Computed values

According to r²SCAN, Ti$_5$S$_8$ (space group C2/m) has a calculated band gap of 0.00 eV.
At the GW (G₀W₀@PBE) level, GeSi$_2$ (space group I$\bar{4}$m2) (+1% biaxial strain in the (001) plane) shows a calculated band gap of 0.83 eV.
At the TPSS level, TaWCu6 (space group P4/mmm) shows a calculated band gap of 0.00 eV.
When Cd0.25Zn0.75S (alloy, P63mc) is measured, the band gap is 3.2 eV (film, optical absorption). According to HSE06@PBE, ordered Cd$_{0.25}$Zn$_{0.75}$S (space group P3m1) has a calculated band gap of 2.54 eV.
According to HSEsol, B$_2$NAs (space group P$\bar{4}$m2) (-1% uniaxial strain along [001]) has a calculated band gap of 0.63 eV.
According to GGA-PBE, ordered Mg$_{0.5}$Zn$_{0.5}$Se (space group R3m) has a calculated band gap of 1.54 eV.
According to GW (G₀W₀@PBE), Y$_3$GaN$_4$ (space group P$\bar{4}$3m) has a calculated band gap of 1.11 eV.
At the HSEsol level, ordered AlP$_{0.75}$As$_{0.25}$ (space group R3m) (+3% shear strain between [0001] and [11-20]) shows a calculated band gap of 1.86 eV.
According to LDA, TiSi$_2$O$_6$ (space group C222) (+1.5% shear strain between [001] and [100]) has a calculated band gap of 4.24 eV.
At the GGA-PBE level, monoclinic NaOH (space group P21/m) (-0.8% uniaxial strain along [001]) shows a calculated band gap of 2.88 eV.
At the vdW-DF-C09 level, cubic MoBaO$_3$ shows a calculated band gap of 0.00 eV.
At the LDA level, NiPd$_3$Si$_8$ (space group Cmmm) shows a calculated band gap of 0.00 eV.